Computed values

Al₃InO₄ [Amm2, #38] by SG4 => hole eff. mass (directional harmonic avg.) 0.947 m_0, ω_max(Γ) of the simulation cell 700.7 cm-1
Ti₃CuAl₈ [Imm2, #44] by GGA-PBEsol => density of states N(E) averaged over approximately EF ± 0.4 eV 0.458 states/eV per atom
Fe3Pt2Ni [P4/mmm], (110) surface, 7.5 Å film by LDA => density of states N(E) averaged over approximately EF ± 0.2 eV 1.080 states/eV per atom, degree of spin polarisation around EF -60.23 %, maximum spin magnetic moment on a single atom 3.067 μB
Cd₂STe [Pmn2₁, #31], (1 0 0) surface plane, d_slab = 6.5 Å by HSE => CBM depth below vacuum 3.62 eV
FeIr₂ [P3̄m1, #164], (112̄0) surface plane, d_slab = 5.3 Å by HSE (remark: doubtful: it includes the strain energy of another functional's geometry) => surface energy γ 2.80 J/m2
Nb₃Al₂C [P4₁32, #213], niobium-site manganese, 1-in-12 replacement by PBEsol+SOC (remark: doubtful: the moment doesn't fit the electron count, so bands are partly filled on this k-mesh) => net spin magnetisation per cell 2.223 μB, maximum spin magnetic moment on a single atom 2.393 μB, maximum absolute local orbital moment 0.025 μB
Ca₃Mg₄Ge₄ [C2/m, #12], neutral vacancy on the magnesium sublattice, 33-site supercell, all Δμ = 0 relative to the elemental phases by r²SCAN => formation enthalpy 1.11 eV
PbCd₂ZnSe₄ [Cm, #8], (0 1 0) surface plane, d_slab = 6.4 Å by HSE => computed band gap Eg 2.33 eV
clausthalite (lead monoselenide), lead-site vanadium, 1-in-16 replacement by r²SCAN => net spin magnetisation per cell 3 μB, maximum spin magnetic moment on a single atom 2.732 μB
Y₂Pt₉Sb [P4/mmm, #123], yttrium-site zirconium, 1-in-4 replacement by GGA-PBEsol => density of states N(E) averaged over approximately EF ± 0.4 eV 0.441 states/eV per atom
Ta2NbO6 [P42/mnm], (100) surface, 9.9 Å film by r2SCAN+D3(BJ) => CBM depth below vacuum 4.68 eV
discandium trisulfide [Fddd, #70], scandium-site ruthenium (site 2 of 2), 1-in-16 replacement by r²SCAN => net spin magnetisation per cell 1 μB, maximum spin magnetic moment on a single atom 0.741 μB
CuMoO4-III [P-1], Zn substituting for Cu, 1 in 4 by GGA-PBEsol (remark: not the ground state) => density of states N(E) averaged over approximately EF ± 0.4 eV 0.188 states/eV per atom, degree of spin polarisation around EF -17.72 %, net spin magnetisation per cell 2.923 μB, maximum spin magnetic moment on a single atom 0.584 μB
α-diarsenic tritelluride, arsenic-site zinc (6-fold site), 1-in-12 replacement by LDA => computed maximum gap around the Fermi energy 0.531 eV, computed electronic gap between occupied and empty levels 0.000 eV; vs expt.: undoped As2Te3 (C2/m): band gap 0.43 eV
HfMnO₄ [P2/c, #13], (0 1 0) surface plane, d_slab = 15.4 Å by r²SCAN (remark: not the ground state) => IP 7.49 eV
Sc₈Ag₄ZnCd₃ [Fmm2, #42] by r²SCAN => density of states N(E) averaged over approximately EF ± 0.4 eV 0.835 states/eV per atom, energy of mixing ΔE_mix (reference states: Sc₂AgZn and Sc₂AgCd, both in space group Pmma) 6.264 meV atom⁻¹